Within r2SCAN meta-GGA, orthorhombic W₂B (ditungsten boride) (Pbcn) is found to have a volume of 13.1 Å³ per atom. Experiment gives W2B (I4/mcm) a volume of 12.26 Å³/atom (diffraction).
CoRuNiAl (P4/nmm) (1 + 1 superlattice) was studied in DFT (PBEsol), where its volume equals 11.8 Å³ per atom.
Within r2SCAN meta-GGA, rhombohedral RuCoFeGe (R-3m) (2 + 2 superlattice) is found to have a volume of 12.5 Å³ per atom.
Within PET-OMat-S (machine-learned potential), cubic AlNi₂Ta (Fm-3m) is found to have a volume of 13.3 Å³ per atom.